Simulation summary

| Formula | Symmetry | Case | Method | Calculated bandgap [eV] | experiment |
|---|---|---|---|---|---|
| SnZnS2 | P4mm, No. 99 | at a pressure of 2 GPa | vdW-DF | 0.00 | - |
| BaSrCa2Sn2 | Pmn21, No. 31 | - | GGA-PBE | 0.26 | - |
| antiperovskite Y3InC | - | +2.4% biaxial (110) strain at constant perpendicular cell length | TASK | 0.00 | - |
| TiTa3Ru4 | Cmmm, No. 65 | - | r²SCAN+rVV10 | 0.00 | - |
| VNbCSi | R3m, No. 160 | -1.5% biaxial (0001) strain at constant perpendicular cell length | LDA | 0.00 | - |
| ScGa3O6 | R3, No. 146 | - | LDA | 3.24 | - |
| ordered Mg0.25Cd0.75O | Cm, No. 8 | - | HSE | 1.66 | - |
| SnSSe | - | two-dimensional crystal, +2.4% uniaxial strain along the shortest lattice vector, other dimensions fixed | HSE06@PBE | 1.60 | - |
| BaSrTi2O6 | P4/mmm, No. 123 | +1.5% equibiaxial strain in (100) | GGA-PBEsol | 1.73 | Ba0.5Sr0.5TiO3 (alloy, Pm-3m): optical gap = 3.96 eV (film) |
| Pb2O3 | P21/c, No. 14 | uniaxially strained by +3.6% along [100], zero transverse strain | HSEsol | 1.85 | - |
| Mg2Cd2Se3Te | P3m1, No. 156 | +3.6% biaxial (0001) strain at constant perpendicular cell length | GGA-PBE | 0.84 | - |
| TaNbC | P3m1, No. 156 | ordered, space group P3m1, 33% unlike pairs | r²SCAN | 0.00 | - |
| Cu6ZnGe | P-6m2 | +1.6% biaxial strain in the (0001) plane | LDA | 0.00 | - |
| InBi | Fm-3m, No. 225 | - | r²SCAN | 0.00 | - |
| 21R-SiC | R3m | +3% uniaxial strain along [1-100] | GFN1-xTB (tight binding) | 2.08 | unstrained SiC (21R, R3m): band gap = 2.85 eV (indirect, exciton energy gap, free-exciton binding energy not added, low temperature, optical absorption and luminescence) |
| Y2InGaS6 | P-6m2, No. 187 | - | LDA | 0.26 | - |
| Al2GaP3 | Cc, No. 9 | +1.5% equibiaxial strain in (001) | HSE06@PBE | 2.21 | - |
| SnSiO4 | Cmmm | +1.6% uniaxial strain along [100], other dimensions held | r²SCAN | 2.74 | - |
| wurtzite BeO | P63mc | +1% biaxial strain in the (0001) plane | HSE06@PBE | 9.28 | unstrained BeO (bromellite, P63mc): band gap = 10.2 eV |
| ZrRu2N3 | I4/mmm, No. 139 | - | rSCAN | 0.00 | - |
| half-Heusler ScPdSb | - | - | HSEsol | 0.50 | band gap = 0.23 eV |
| Ba3P | P63/mcm | - | GGA-PBEsol | 0.00 | - |
| thortveitite-type In2Si2O7 | - | in the Y2Si2O7 lattice | r²SCAN | 2.76 | - |
| face-centered cubic Y | - | - | LDA (VWN) | 0.00 | Y (α, P63/mmc): band gap = 0 eV (a metal, no gap) |